Computed values

MgScNO (Pmma)
functional: DFT-r2SCAN
formation energy per atom: -2.4 eV per atom

WS3 (P21/c)
functional: vdW-DF2
remark: doubtful: it includes the strain energy of another functional's geometry
formation energy per atom: -0.4 eV per atom

ordered TaW0.5Mo1.5 (No. 38)
functional: LAK
remark: doubtful: it includes the strain energy of another functional's geometry
formation energy per atom: -0.1 eV per atom

PbHg4S5 (No. 44)
functional: r2SCAN+rVV10
remark: doubtful: it includes the strain energy of another functional's geometry
formation energy per atom: -0.3 eV per atom

CrIr2 (No. 12)
functional: MACE-MPA-0 (machine-learned potential)
formation energy per atom: -0.1 eV per atom

KRb2Cu3P2 (No. 166)
functional: DFT-PBEsol
formation energy per atom: -0.3 eV per atom

Ca2InSn (No. 123)
functional: DFT (LDA)
formation energy per atom: -0.7 eV per atom

CsNaMg2AsP (No. 44)
functional: PBEsol+D3(BJ)
formation energy per atom: -0.6 eV per atom

ordered EuS0.25Te0.75 (No. 12)
functional: MACE-MPA-0 (machine-learned potential)
formation energy per atom: -1.8 eV per atom

Ga5P3AsSb (No. 160)
functional: MS1
remark: doubtful: it includes the strain energy of another functional's geometry
formation energy per atom: -0.3 eV per atom

HfTe (No. 109)
functional: DFT-HSE06
remark: doubtful: it includes the strain energy of another functional's geometry
formation energy per atom: -0.8 eV per atom

BeZn2CdSe4 (P-42m)
functional: DFT-r2SCAN
formation energy per atom: -0.8 eV per atom

KLaGe2O6 (Imm2)
functional: r2SCAN+D3(BJ)
formation energy per atom: -2.4 eV per atom

YPtSn (P63mc)
functional: DFT-r2SCAN
formation energy per atom: -1.1 eV per atom

EuCoGe3 (I4mm)
functional: SevenNet-l3i5 (machine-learned potential)
formation energy per atom: -0.5 eV per atom

Rh2ZnGa (No. 123)
functional: BEEF-vdW
formation energy per atom: -0.6 eV per atom

NaMgAsO4 (No. 82)
functional: DFT-PBEsol
formation energy per atom: -1.9 eV per atom

Sr2PtH4 (No. 139)
functional: DFT (LDA)
formation energy per atom: -0.7 eV per atom

Cs4RbAgO2Te (No. 123)
functional: GAM
formation energy per atom: -0.8 eV per atom

CdAlInSeTe3 (No. 1)
functional: DFT-PBEsol
formation energy per atom: -0.4 eV per atom

Mg3Cd3Zn2O8 (P4mm)
functional: DFT (LDA)
remark: doubtful: it includes the strain energy of another functional's geometry
formation energy per atom: -1.8 eV per atom

Ba2NbSnO6 (Fm-3m)
functional: SCAN+rVV10
formation energy per atom: -2.8 eV per atom

Li3InMn4Sn4 (No. 107)
functional: rev-vdW-DF2
remark: doubtful: it includes the strain energy of another functional's geometry
formation energy per atom: 0.1 eV per atom

L12 Pt3Mg
functional: PET-OMat-S (machine-learned potential)
formation energy per atom: -0.6 eV per atom
observed: formation enthalpy -178 kJ/mol (powder, 298 K, solution calorimetry in tin)

CdGe2As2 (R-3m)
functional: rev-vdW-DF2
formation energy per atom: 0.0 eV per atom

Sn3Pb3Si2 (No. 156)
functional: DFT-HSE06
formation energy per atom: 0.3 eV per atom

InGa4PSb4 (I-4)
functional: PET-MAD-S 1.6 (machine-learned potential)
formation energy per atom: -0.3 eV per atom

Rb2NaLiSe2 (No. 115)
functional: DFT-r2SCAN
formation energy per atom: -1.3 eV per atom

Pd3RuSi8 (Pm-3m)
functional: SevenNet-0 (machine-learned potential)
formation energy per atom: -0.3 eV per atom

BaMnSb (No. 129)
functional: optB88-vdW
remark: not the ground state
formation energy per atom: -0.4 eV per atom

ordered Cd0.8Zn0.2S (No. 160)
functional: DFT-PBEsol
formation energy per atom: -0.7 eV per atom

InSc3SeTe5 (No. 160)
functional: rev-vdW-DF2
remark: doubtful: it includes the strain energy of another functional's geometry
formation energy per atom: -1.0 eV per atom